wurtzite gallium monophosphide
functional: GFN1-xTB (tight binding)
atomic volume: 23 Å³ per atom
experiment: GaP (F-43m): volume 20.24 Å³/atom (diffraction)